monoclinic Zr9C4O2 (C2/m) | r2SCAN | bulk modulus K: 153 GPa
trigonal Mn2TaSe6 (P-31m) | r2SCAN | bulk modulus K: 27 GPa
Ti5N2 (C2/c) | r2SCAN+rVV10 | bulk modulus K: 187 GPa
tetragonal Ag2BeSnSe4 (I-42m) | r2SCAN+rVV10 | bulk modulus K: 59 GPa
Dy2FeC4 (Ibam) | r2SCAN | bulk modulus K: 155 GPa
MgBe2Te3 (Cc) | r2SCAN | bulk modulus K: 50 GPa
Ti4SnO10 (P-1) | r2SCAN | bulk modulus K: 196 GPa
triclinic Hf15RhC8N8 (P1) | r2SCAN | bulk modulus K: 242 GPa
orthorhombic Sm3Ga4 (Immm) | r2SCAN | bulk modulus K: 72 GPa
cubic LuB12 (Fm-3m) | r2SCAN | bulk modulus K: 225 GPa [experiment: bulk modulus 224.9 GPa (experimental value quoted from Czopnik et al.)]
tetragonal Co4Ir (I4/m) | r2SCAN | bulk modulus K: 218 GPa
monoclinic Ca5ZnO6 (C2/m) | r2SCAN+rVV10 | bulk modulus K: 128 GPa